DFT results

## cubic Ag2Pd2O7 (Fd-3m), neutral vacant O site (Va_O)
DFT-PBEsol results
change in net spin moment caused by a single vacancy: 0.00 μB

## orthorhombic Be13Se15 (Pmmn)
r²SCAN+rVV10 results
average volume per atom: 17.7 Å³ per atom

## orthorhombic CdBe4Te5 (Imm2)
r²SCAN+rVV10 results
calculated lowest direct bandgap: 1.83 eV

## monoclinic Na2BiScTe4(111) slab (P2/m)
r²SCAN+rVV10 results
ionization potential: 4.96 eV

## hexagonal NbMnSi (P-62m)
hybrid DFT (HSE06) results
average volume per atom: 15.0 Å³ per atom
experiment: volume = 14.07 Å³/atom (diffraction)

## Tc2NiRu (Cmcm), (001) surface, no spin
DFT (r2SCAN) results
surface energy σ: 2.70 J m-2

## SrAgSF (P4/nmm)
r²SCAN+rVV10 results
modulus of elasticity in shear: 34 GPa
elastic modulus: 87 GPa

## Pb15CrS32 (I4)
hybrid DFT (HSE06) results
ΔEf: -0.32 eV per atom

## rhombohedral BeB2O4 (R-3)
hybrid DFT (HSE06) results
ΔEf: -2.62 eV per atom

## Mo3Pt2N (P4132)
DFT (r2SCAN) results
theoretical density: 14.29 g cm⁻³
ΔE vs. competing phases: 3 meV per atom
cohesive energy: 5.92 eV per atom
total DOS at the Fermi energy: 0.22 per eV per atom

## IrTa8Si16N32 (Amm2)
DFT (r2SCAN) results
maximum local magnetic moment: 1.36 μB
net magnetization: 0.00 T
energetic preference for ferromagnetism over the lowest-lying alternative ordering: -57 meV per magnetic atom

## monoclinic Mg2Te3O8 (C2/c)
hybrid DFT (HSE06) results
calculated electronic band gap: 4.77 eV